- B1 YN, +1.2% shear strain between [001] and [110]: M08-HX calculated band gap 3.37 eV [measured: unstrained YN (Fm-3m): band gap = 1.5 eV]
- hcp Ga (space group P63/mmc): HISS calculated band gap 0.00 eV [measured: Ga (Cmce): band gap = 0 eV (a metal, no gap)]
- LuSb2O4Cl (space group No. 123): DFT-HSE06 calculated band gap 1.78 eV
- Mn2CoZn (space group No. 99), at 5 GPa: HSE12s calculated band gap 0.00 eV
- ZrS2Br2 (space group No. 12): HSE06+D3 calculated band gap 2.40 eV
- SnAuAgIn (space group No. 131): r2SCAN+SOC calculated band gap 0.00 eV
- layered LiNbO2, -3% uniaxial strain along [11-20]: GW (G0W0 from HSE06) calculated band gap 2.53 eV
- MgTe (space group No. 166), +0.5% biaxial strain in the (0001) plane: PBEsol+D3(BJ)+SOC calculated band gap 1.84 eV [measured: unstrained MgTe (phase not stated): band gap = 3.6 eV]
- In2Ga3As2Sb3 (space group No. 160), +1% biaxial strain in the (10-10) plane: optB88-vdW calculated band gap 0.00 eV
- KBiSe2 (space group No. 160), at 4.5 GPa: TASK calculated band gap 2.21 eV [measured: KBiSe2 (R-3m) at ambient pressure: band gap = 1.09 eV (powder, diffuse reflectance)]
- CuGeNO (space group No. 26): DFT-HSE06 calculated band gap 2.35 eV
- ZnAl2ZrN4 (space group Pm): r2SCANh calculated band gap 3.64 eV
- rock-salt NaBr: DFT-PBEsol calculated band gap 4.05 eV [measured: band gap = 7.5 eV (rock-salt, approximate)]
- LaIrCoO6 (space group No. 149): DFT-HSE06 (remark: doubtful) calculated band gap 1.26 eV
- ScYTl2Te3S (space group No. 6): TPSS calculated band gap 0.74 eV
- InGaS2Se (space group No. 8): HLE17 calculated band gap 0.93 eV
- HgCd3O4 (space group Pmmm), -1.5% uniaxial strain along [010]: optB88-vdW calculated band gap 0.00 eV
- CuC4N2H4Cl2 (space group No. 12): vdW-DF2 calculated band gap 0.50 eV
- CaCo2Si2 (space group No. 139), -2.4% biaxial strain in the (001) plane: DFT-r2SCAN calculated band gap 0.00 eV
- Cu2AgAl3S6 (space group C2): r2SCAN+D3(BJ)-ATM calculated band gap 1.82 eV
- ullmannite-type IrSbS: HLE17 calculated band gap 1.26 eV
- ScCoIr2B2 (space group No. 66), +2% biaxial strain in the (010) plane, other dimensions held: HSE03 calculated band gap 0.00 eV
- ZrPd2Cu (space group I4/mmm), on the lattice of ZrPd2Au: DFT-HSE06 calculated band gap 0.00 eV
- TlInO2 (space group R-3m): DFT-HSE06 calculated band gap 1.42 eV